Calculations on N8Si3Zr3 (P-6, No. 174) (constrained to the Ti3Si3N8 lattice) with HSE06 yield a calculated direct gap Eg,dir of 2.324 eV.
Calculations on zinc-blende boron monophosphide (F-43m, No. 216) (-3% biaxial strain parallel to (111)) with PBE yield a calculated direct gap Eg,dir of 2.899 eV. Measurements on BP (F-43m) find a smallest direct gap of 4.25 eV (film, photo- and electroreflectance).
Calculations on SnHfO4 (P-421m) with WC yield a calculated direct gap Eg,dir of 2.269 eV.
Calculations on the strontium aluminum zirconium oxide SrAl2ZrO6 (R32, No. 155) (at p = 4 GPa) with HSE06@PBE yield a calculated direct gap Eg,dir of 5.580 eV.